Computed values

| formula | space group | case | theory | remark | ΔEf [eV atom⁻¹] | lab value |
|---|---|---|---|---|---|---|
| MnCoAgSn | F-43m | - | DFT (LDA) | - | 0.3 | - |
| ordered Cd0.5Hg0.5S0.5Se0.5 | Pmm2 | - | MS2 | - | -0.4 | - |
| ordered ZrS0.5SeTe0.5 | Cm | - | DFT (LDA) | doubtful: it includes the strain energy of another functional's geometry | -1.3 | - |
| BaSrHf2O6 | Pmm2 | - | DFT-PBE | - | -3.3 | - |
| TiCoZn2 | Fm-3m | - | DFT-r2SCAN | - | -0.1 | - |
| PbCdSSe | R3m | - | DFT-PBEsol | - | -0.4 | - |
| ordered Sn0.25Si0.25Ge0.5 | R3m | - | rSCAN | doubtful: it includes the strain energy of another functional's geometry | 0.1 | - |
| tetragonal ZrAl3 | - | - | DFT-PBEsol | doubtful: it includes the strain energy of another functional's geometry | -0.5 | formation enthalpy = -206.4 kJ/mol (D023 tetragonal (tI16), 298 K, solution calorimetry in liquid Al) |
| K3Mn2F9 | P1 | - | PBE+U | - | -2.9 | - |
| MnPt2CoB2 | Cm | - | DFT (LDA) | doubtful: it includes the strain energy of another functional's geometry | -0.1 | - |
| ScCu2AlO4 | P-3m1 | - | MACE-MPA-0 (machine-learned potential) | - | -2.3 | - |
| PdNi3 | R-3m | spins ferromagnetic | LAK | doubtful: it includes the strain energy of another functional's geometry | 0.1 | - |
| B2 MnHg | - | - | DFT-PBEsol | not the ground state | 0.3 | formation enthalpy = -1 kcal/mol, or -0.0217 eV/atom |
| Sc2GaAlS5O | Cm | - | DFT-PBEsol | - | -1.6 | - |
| GeBiSbTe4 | I-4m2 | - | PW91 | doubtful: it includes the strain energy of another functional's geometry | 0.0 | - |
| PtCoNi2B2 | Fmm2 | - | DFT (LDA) | doubtful: it includes the strain energy of another functional's geometry | -0.2 | - |
| Ir3Ni3Cd8 | C2/m | - | DFT-PBEsol | doubtful: it includes the strain energy of another functional's geometry | 0.2 | - |
| Sc2Fe2N3Cl3 | P-6m2 | - | SevenNet-l3i5 (machine-learned potential) | not the ground state | -0.7 | - |
| CaGe2 | I4/mmm | - | PBE+D3(BJ) | doubtful: it includes the strain energy of another functional's geometry | -0.4 | - |
| VGe2Sb | R3m | - | DFT-PBEsol | - | 0.2 | - |
| ordered InP0.6As0.4 | I-4m2 | - | SCAN | - | -0.3 | - |
| ordered Ba0.5Sr0.5Mg2Sb2 | P-3m1 | - | DFT-PBE | - | -0.8 | - |
| Sn5Bi3 | R3m | - | PW91 | doubtful: it includes the strain energy of another functional's geometry | 0.1 | - |
| PbGeSi2O8 | C2 | - | DFT-PBE | doubtful: it includes the strain energy of another functional's geometry | -1.9 | - |
| delta-TaNi3 | - | - | DFT-PBEsol | - | -0.4 | - |
| RbMg2BO3F2 | R32 | - | SevenNet-l3i5 (machine-learned potential) | - | -2.8 | - |
| KAlF4 | I-4m2 | - | DFT (LDA) | doubtful: it includes the strain energy of another functional's geometry | -3.4 | - |
| Er2Cr15Ga2C3 | R-3m | - | DFT-PBE | - | -0.1 | - |
| InAgOTe | P3m1 | - | DFT-PBEsol | - | -0.4 | - |
| NbZr2MoB8 | Pmmm | - | DFT-PBEsol | - | -0.8 | - |
| CaCd2ZnO4 | Pm | - | PBE+D4 | doubtful: it includes the strain energy of another functional's geometry | -1.6 | - |
| La2AlRuO6 | R-3 | - | rSCAN | doubtful: it includes the strain energy of another functional's geometry | -3.0 | - |